First-principles data

crystal	symmetry	system	functional	remark	result	expt.
PtAuNi2Si2	P3m1, no. 156	-	DFT-LDA	-	formation energy per atom -0.37 eV/atom	-
MgSnS2	-	nanosheet, +4% uniaxial strain along a shortest lattice vector, other dimensions held	DFT-LDA	doubtful	electron affinity 4.92 eV	-
SiC	P3m1, no. 156	-	GGA-PBEsol	-	volume per atom 10.4 Å3/atom	SiC (R3m): volume 10.36 Å³/atom (diffraction)
Ge3C	R3m, no. 160	-	GGA-PBEsol	-	electronic density of states near the Fermi level (within about 0.2 eV) 0.148 states/eV per atom	-
InAlO3	Pm-3m, no. 221	-	WC	-	volume per atom 10.0 Å3/atom	-
Cs4Sb3Br3	Cm, no. 8	-	GGA-PBEsol	-	electronic density of states near the Fermi level (within about 0.2 eV) 0.556 states/eV per atom	-
Ga	R-3m	-	AM05	-	theoretical bandgap energy 0.00 eV	Ga (phase not stated): band gap 0 eV (a metal, no gap)
TaCu	C2/m, no. 12	-1.5% uniaxial strain along [100], other dimensions held	ADP (force field)	doubtful: it relaxed to a cell whose proportions differ from the given one's by over 8%	E_strained − E_unstrained 3.413 meV per atom; stress along the uniaxial loading direction (positive for tension) -4.523 GPa	-
Fe2Pt	R32	-	GGA-PBEsol	-	net magnetization 1.89 μB/atom	-
BaAgAs	P63/mmc	+1.5% uniaxial strain along [0001]	HSE	-	theoretical bandgap energy 0.54 eV	-
CsAuBr3	C2/m, no. 12	on the lattice of RbAuBr3	HSE	-	theoretical bandgap energy 1.18 eV	unstrained CsAuBr3 (I4/mmm): band gap 1.6 eV
Cs3Ag2Cl5	P4/mmm, no. 123	-	PET-MAD-S 1.6 (machine-learned potential)	-	formation energy per atom -1.46 eV/atom	-
ZrHfMn	Imma	-	GGA-PBE	-	formation energy per atom -0.03 eV/atom	-
PdPtCu6	Fm-3m, no. 225	-	RPBE	-	density of states at the Fermi level 0.413 states/eV per atom	-
InGaSe2	P-3m1, no. 164	-	DFT-LDA	-	formation energy per atom -0.50 eV/atom	-
NiAs-type MoN	-	-4.5% uniaxial strain along [1-100]	GGA-PBE	-	electronic density of states near the Fermi level (within about 0.2 eV) 0.504 states/eV per atom; mean carrier speed at the Fermi energy 6.544 10⁵ m/s; E_strained − E_unstrained 32.56 meV per atom; stress along the uniaxial loading direction (positive for tension) -23.28 GPa	-